Simulation summary

C1 Si1 in No. 187 | DFT-r2SCAN | shear modulus (Hill average) 171.9 GPa | Young's modulus (Hill average) 402.9 GPa | elastic constant C11 501.2 GPa | elastic constant C12 89.13 GPa | elastic constant C13 27.81 GPa [experiment: C1 Si1 (phase not stated): shear modulus = 170 GPa (polycrystal, 298 K), Young's modulus = 450 GPa (ceramic, 298 K)]
Mo7 Nb1 in No. 12 | DFT (LDA) | density of states within about 0.2 eV of the Fermi level 0.573 states/eV per atom
zincblende AlAs in No. 216, +1.5% shear strain between [001] and [110] | mBJ | hole mass (harmonic mean over directions) 0.328 m_e
Ba1 Cl4 Sn1 in No. 166 | DFT-PBEsol (remark: doubtful) | hole mass (harmonic mean over directions) 2.200 m_e
Ba1 O6 Pb2 Sr1 in No. 99 | DFT (LDA) | volume 15.5 Å³ per atom
O5 Pb1 Te2 in No. 14 | MACE-MPA-0 (machine-learned potential) | bulk modulus 16 GPa
WC-type HfN | revPBE (remark: doubtful: it includes the strain energy of another functional's geometry) | energy of formation -1.36 eV per atom [experiment: HfN (B1, Fm-3m): formation enthalpy = -88.2 kcal/mol (298 K)]
NbMoN2 in Imm2, +3% biaxial strain in the (001) plane, other dimensions held | MACE-MPA-0 (machine-learned potential) | energy relative to the unstrained cell 48.91 meV/atom | mean in-plane stress, positive in tension 22.69 GPa
CsCl-type TiRu | DFT-PBEsol | volume 14.1 Å³ per atom [experiment: volume = 14.47 Å³/atom (diffraction)]
Hf1 Se1 Te1, sheet | PW91 | ionization potential 4.90 eV
KLaTi2O6 in Amm2, -0.5% biaxial strain in the (001) plane | DFT-HSE06 | computed band gap 3.37 eV
O6 Pb2 Ti1 Zr1 in No. 123 | DFT-PBE | hole mass (harmonic mean over directions) 0.463 m_e